Computed values

Crystal  Space group  System  measured  Method  Remark  Result
Ga2TeS  #164  -1.6% [1-100] uniaxial strain  -  HSE06+D3  -  lattice parameter along the a axis 3.796 Å; cell parameter along the c axis 33.10 Å; density 4.762 g/cm3; average distance from each atom to its closest neighbor 2.449 Å; shortest bond length from S to its first coordination sphere 2.386 Å; maximum first-shell S–neighbour separation r_max 2.407 Å
ReAl  #221  -  -  CHGNet 0.3.0 (machine-learned potential)  -  Hill-averaged shear modulus G_H 27.39 GPa; E_VRH 78.54 GPa; c11 208.2 GPa; c12 192.7 GPa; c44 59.15 GPa; VRH Poisson's ratio 0.434
Zr4ZnC2Bi  #187  -  -  MACE-MPA-0 (machine-learned potential)  -  c44 50.62 GPa; VRH Poisson's ratio 0.280; speed of sound (longitudinal, polycrystalline) 4.872 km s⁻¹; isotropic aggregate V_S 2.695 km s⁻¹; Debye temperature from elastic constants 341.3 K
CoGe2  Cmce  +2% uniaxial strain along [100]  -  r2SCAN  -  density of states within about 0.4 eV of the Fermi energy 0.397 states/eV per atom; strain energy 3.392 meV atom⁻¹; uniaxial normal stress (compression negative) 3.836 GPa
Ba4IrS6  R-3c  -  -  HSE06  -  calculated band gap E_g 0.00 eV
Rb6GaBAs4  C2  on the lattice of Cs6GaBAs4  -  r2SCAN  -  effective mass of electrons 0.36 m₀
Hf2ZrTiO8  Pm  +1% uniaxial strain along [001]  -  r2SCAN  -  hole effective mass (harmonic mean over directions) 2.847 m₀
La2Pd4Ga3Si  #115  -  -  r2SCAN  -  incompressibility 112 GPa
MnCr2SiSe6  #146  -  -  MACE-MPA-0 (machine-learned potential)  without LO-TO splitting  highest optical phonon frequency at Γ 248 cm^-1
TiMoGe4  #22  -  -  LAK  -  calculated band gap E_g 0.00 eV
Nb8Cu  #139  -  -  HISS  -  calculated band gap E_g 0.00 eV
C4H12Ge  #62  -  -  HSE06+D3(BJ)  -  calculated E_g^dir 6.880 eV; hole effective mass (harmonic mean over directions) 2.292 m₀
Y4HfAu5  #123  -  -  r2SCAN  -  formation energy -0.84 eV/atom
Cs2NaScCl6 double perovskite  Fm-3m  +2% biaxial strain in the (001) plane  -  LDA  doubtful  hole effective mass (harmonic mean over directions) 1.504 m₀
MnMoIr6  P-6m2  spins up-up-down  -  rMS-RPBEl  -  net magnetization 0.12 μB/atom
BaCaTi2O6  #25  (100)-plane biaxial strain: +1.2%  -  GW (G0W0@r²SCAN)  -  calculated band gap E_g 4.16 eV
FePd8  #139  AFM stacking of FM (110) layers  -  r2SCAN  -  density 11.37 g/cm3; average distance from each atom to its closest neighbor 2.712 Å
MgHgSn2As4  I-4  -  -  r2SCAN  -  incompressibility 54 GPa
ZrNbMn4  #216  noncollinear tetrahedral spin configuration  -  rev-vdW-DF2  -  calculated band gap E_g 0.00 eV
Sc3Au2Zn4  C2/m  -  -  SevenNet-0 (machine-learned potential)  -  Hill-averaged shear modulus G_H 19.69 GPa; E_VRH 55.19 GPa; VRH Poisson's ratio 0.401; speed of sound (longitudinal, polycrystalline) 3.863 km s⁻¹; isotropic aggregate V_S 1.568 km s⁻¹; Debye temperature from elastic constants 200.9 K
CaMoN2  #59  -  -  PBEsol  -  incompressibility 161 GPa
Sn3GeTe4  #13  -  -  r2SCAN  -  calculated band gap E_g 0.28 eV
antiperovskite Sc3InN  -  -  -  PET-OMat-S (machine-learned potential)  -  Hill-averaged shear modulus G_H 83.42 GPa; E_VRH 197.7 GPa; c11 209.8 GPa; c12 51.85 GPa; c44 86.52 GPa; VRH Poisson's ratio 0.185
Li2MgCdSb2  #115  -  -  MACE-MPA-0+D3(BJ) (machine-learned potential)  -  incompressibility 47 GPa
ZnAl2Se4  #166  (0001)-plane biaxial strain: +1%  unstrained ZnAl2Se4 (I-4): volume 23.58 Å³/atom (diffraction)  HSE06+D3  -  volume per atom 23.9 A^3/atom
Mg2SnSe4  #121  -  -  HSE06  -  volume per atom 29.1 A^3/atom
Pt3TiTeSe7  #156  external pressure of 1 GPa  -  rev-vdW-DF2  -  calculated band gap E_g 0.00 eV
Fe3Sn2Ge  #191  ++− spin pattern  -  r²SCAN+SOC  doubtful  density of states within about 0.2 eV of the Fermi energy 0.873 states/eV per atom; energy referenced to the calculation started from parallel spins 339.0 meV per Fe atom
HfZr2STe5  #8  (001)-plane biaxial strain: +1%  -  vdW-DF3-opt1  -  density of states within about 0.2 eV of the Fermi energy 0.236 states/eV per atom
Co5Ir  #123  (001)-plane biaxial strain: -1%  -  PBEsol+DMFT  -  largest screened d-shell local moment in the paramagnetic phase 0.803 μ_B; maximum equal-time d-shell moment 1.625 μ_B; m*/m_band 2.067
BaAl2TiO6  #123  -  -  evGW0@r²SCAN  -  calculated E_g^dir 2.112 eV
Ti5Co4Ag  P4/mmm  -  -  SevenNet-0 (machine-learned potential)  -  formation energy -0.36 eV/atom